Simulation summary

Zr4CoAg (space group P4/mcc, #124), (101) facet, 4.1 Å thick / HISS / calculated band-gap energy 0.0 eV
LaCoN3 (space group C2/m, #12), neutral interstitial F atom, supercell of 30 atoms / HSE06 / calculated E_LUMO − E_HOMO 0.000 eV / total magnetization of the cell 1 μB / largest local spin magnetic moment μ_spin 0.659 μB
Zn2SnGeN4 (space group Pmn21) / PBEsol / average volume per atom 12 Å³ per atom
Ca3Pd2In3Ge (space group P-62m, #189) / HSE12s / calculated band-gap energy 0.0 eV
gurimite (barium orthovanadate) / B3LYP / calculated largest gap near E_F 5.681 eV / calculated E_LUMO − E_HOMO 5.681 eV [observed: band gap 3.8 eV (powder, diffuse reflectance)]
Mg3HgZn2Te6 (space group P3m1, #156), neutral Mg-on-Te antisite defect (site 4 of 6), 36 atoms per supercell, pure elements as reference / PET-OMat-S (machine-learned potential) / energy of formation 4.3 eV
Ba2Pt6AlP (space group R-3m, #166), (11-20) facet, 13.1 Å thick / r²SCAN / nearest-neighbor distance averaged over all atoms 2.560 Å / separation of the film's two opposite outermost atomic planes 12.24 Å / shortest interatomic distance 2.322 Å
Nb3WSi2C6 (space group P3m1, #156), Ga-on-Si substitution (site 1 of 2), 1 of 6 replaced / HSE06 / mean density of states in a window of roughly ±0.4 eV centred on E_F 0.301 states/eV per atom